Ra$_{2}$AuInO$_{4}$ (space group No. 123), under biaxial strain of +1.5% in the (110) plane, other dimensions fixed | PET-MAD-S 1.6 (machine-learned potential) (remark: without LO-TO splitting) | highest phonon wavenumber at q = 0 (without LO–TO splitting): 551 1/cm
AlB$_{3}$P$_{3}$As (space group No. 6) | PET-OMAD-S (machine-learned potential) | incompressibility: 125 GPa
CaMgIn (space group No. 139) | PBEsol | V/N: 27.3 Å³/atom
C40 tungsten disilicide | optB88-vdW | V/N: 13.8 Å³/atom; vs expt.: WSi2 (I4/mmm): volume 13.48 Å³/atom (diffraction)
YMo$_{2}$Si$_{2}$C (space group No. 123) | r²SCAN | ρλ along the c-axis: 14.97 10⁻¹⁶ Ω m²
stannite Cu2ZnSiTe4 (space group I-42m) | optB88-vdW | lowest optical phonon frequency at Γ (imaginary shown as negative): 52.49 1/cm
Mg$_{4}$SbPN$_{6}$ (space group No. 8) | PBEsol | polycrystalline transverse sound velocity: 4.237 km/s | θ$_{D}$ from elastic constants: 610.7 K
Be$_{3}$Mg$_{3}$S$_{5}$Te (space group No. 156) | PBEsol | C13: 39.46 GPa | C33: 140.8 GPa | C44: 17.26 GPa | isotropic Poisson ratio (VRH): 0.329 | polycrystalline longitudinal sound velocity: 6.040 km/s | polycrystalline transverse sound velocity: 3.052 km/s
Pb$_{4}$Cd$_{2}$Se$_{5}$Te (space group No. 164), under biaxial strain of +1.5% in the (0001) plane, other dimensions fixed | PBEsol (remark: without LO-TO splitting) | highest phonon wavenumber at q = 0 (without LO–TO splitting): 145 1/cm
Ca3PBr3 (space group Pm-3m) | PBEsol | C44: 18.57 GPa | isotropic Poisson ratio (VRH): 0.235 | polycrystalline longitudinal sound velocity: 4.735 km/s | polycrystalline transverse sound velocity: 2.786 km/s | θ$_{D}$ from elastic constants: 303.0 K
Rb$_{2}$MoI$_{4}$Br$_{2}$ (space group No. 139) | r²SCAN | electronic density of states near the Fermi level (within about 0.2 eV): 0.494 states/eV per atom | electron spin polarization in an energy window around E$_{F}$: 99.27 % | maximum local spin moment: 1.714 μ_B
MgY$_{2}$Ir$_{2}$ (space group No. 71), at 1.5 GPa | PBEsol | V/N: 20.1 Å³/atom